Computed values

Formula & Symmetry & Case & Functional & Result & measured \\
\hline
Fe4Sb2Zr3 & P-62m & - & MACE-MPA-0 (machine-learned potential) & stiffness matrix element C44 70.49 GPa; Hill-averaged Poisson ratio 0.299; longitudinal wave speed cL in a polycrystal 4.921 km s⁻¹; S-wave velocity of the polycrystalline material 2.636 km s⁻¹; Debye temperature ΘD from the average sound velocity 335.7 K & - \\
MnNi & P4/mmm & constrained to the IrMn lattice & SevenNet-0 (machine-learned potential) & stiffness matrix element C44 9.31 GPa; Hill-averaged Poisson ratio 0.440; longitudinal wave speed cL in a polycrystal 4.001 km s⁻¹; S-wave velocity of the polycrystalline material 1.307 km s⁻¹; Debye temperature ΘD from the average sound velocity 188.5 K & unstrained MnNi (L1_0, P4/mmm): Debye temperature 422 K (calorimetric, low-temperature specific heat) \\
AuLi3 & Fm-3m & - & PBEsol & stiffness matrix element C44 28.26 GPa; Hill-averaged Poisson ratio 0.369 & - \\
ScGaO3 & R32 & - & SevenNet-l3i5 (machine-learned potential) & stiffness matrix element C44 66.65 GPa; Hill-averaged Poisson ratio 0.320; longitudinal wave speed cL in a polycrystal 7.566 km s⁻¹; S-wave velocity of the polycrystalline material 3.897 km s⁻¹; Debye temperature ΘD from the average sound velocity 583.9 K & - \\
AlW & P4/mmm & constrained to the TiAl lattice & PBEsol & stiffness matrix element C44 92.81 GPa & - \\
FeIr2NiTi4 & R-3m & - & MACE-MPA-0 (machine-learned potential) & stiffness matrix element C44 40.42 GPa & - \\
NbV & Pm-3m & - & PBEsol & stiffness matrix element C44 9.61 GPa; Hill-averaged Poisson ratio 0.442; longitudinal wave speed cL in a polycrystal 5.249 km s⁻¹; S-wave velocity of the polycrystalline material 1.691 km s⁻¹; Debye temperature ΘD from the average sound velocity 230.8 K & NbV (alloy, Im-3m): Poisson's ratio 0.381 (Hill average of constants from in-situ neutron diffraction), Debye temperature 298 K (calorimetric, low-temperature specific heat) \\
BiPd2Sn & P-6m2 & - & PET-OMAD-S (machine-learned potential) & stiffness matrix element C44 47.25 GPa; Hill-averaged Poisson ratio 0.388; longitudinal wave speed cL in a polycrystal 3.575 km s⁻¹; S-wave velocity of the polycrystalline material 1.528 km s⁻¹; Debye temperature ΘD from the average sound velocity 186.7 K & - \\